Calculated properties

When Cs$_4$ZnP$_2$ (R-3m, No. 166) (+1.6% biaxial strain in the (0001) plane) is calculated with SevenNet-l3i5+D3(BJ) (machine-learned potential), the energy relative to the unstrained cell is 1.699 meV/atom and the mean in-plane stress, positive in tension is 0.379 GPa.
We ran MACE-MPA-0 (machine-learned potential) on Rb$_4$AuI$_3$ (Cmmm, No. 65) and found that its shear modulus (Hill average) is 4.60 GPa, its Young's modulus (Hill average) is 11.88 GPa, its Poisson's ratio (Hill average) is 0.290, its longitudinal speed of sound in a polycrystal is 2.006 km/s, its transverse speed of sound in a polycrystal is 1.090 km/s and its elastic Debye temperature is 98.77 K.
We ran PET-OMat-S+D3(BJ) (machine-learned potential) on lithium niobite (LiNbO$_2$) (-1% biaxial strain in the (10-10) plane) and found that its volume is 9.4 Å³/atom. When unstrained LiNbO2 (P63/mmc) is measured, the volume is 9.66 Å³/atom (diffraction).
When Ta$_5$V$_2$ (R-3m, No. 166) is calculated with HSE, the formation energy is 0.03 eV/atom.
We ran HSE on LiYSe$_2$ (P4/mmm, No. 123) (on the lattice of LiYS2) and found that its mean distance to the nearest neighbour is 2.640 Å and its mean distance from the Se site to its 6 nearest neighbours is 2.719 Å.
When CoNi$_2$Al$_3$ (P-3m1, No. 164) is calculated with r2SCAN+rVV10, the density of states within about 0.2 eV of the Fermi level is 0.641 states/eV per atom, the Drude plasma energy (mean over directions) is 5.683 eV, the Drude plasma energy (in the basal plane) is 5.668 eV, the Drude plasma energy (along c) is 5.712 eV, the resistivity times mean free path, ρλ (mean over directions) is 7.865 10⁻¹⁶ Ω m² and the resistivity times mean free path, ρλ (in the basal plane) is 7.862 10⁻¹⁶ Ω m².
When Cu3AgCl4 (I-42m) is calculated with PBEsol+D3, the lowest optical phonon at the zone centre (negative if imaginary) is -35.67 cm⁻¹.
We ran WC on Mg2CdZnTe4 (P-4m2) and found that its elastic constant C13 is 34.39 GPa, its elastic constant C33 is 50.80 GPa, its elastic constant C44 is 15.67 GPa, its Poisson's ratio (Hill average) is 0.360, its longitudinal speed of sound in a polycrystal is 3.491 km/s and its transverse speed of sound in a polycrystal is 1.635 km/s.
When alpha-Bi$_2$SeO$_5$ (Aem2, No. 39) (+1.6% biaxial strain in the (100) plane) is calculated with r2SCAN+D3(BJ)-ATM+SOC, the computed smallest direct gap is 3.030 eV.
We ran GGA-PBEsol on TiIrNiGe (I-4m2, No. 119) (remark: without LO-TO splitting) and found that its highest zone-center phonon frequency is 283 cm-1.
When K$_2$AuAs (Cmcm, No. 63) is calculated with AK13, the mean electronic relative permittivity is 5.071 and the long-wavelength refractive index (mean over directions) is 2.252.
We ran r²SCAN on GaAl$_2$N$_3$ (P3m1, No. 156) (+2% biaxial strain in the (0001) plane, other dimensions held) and found that its energy relative to the unstrained cell is 13.37 meV/atom and its mean in-plane stress, positive in tension is 9.814 GPa.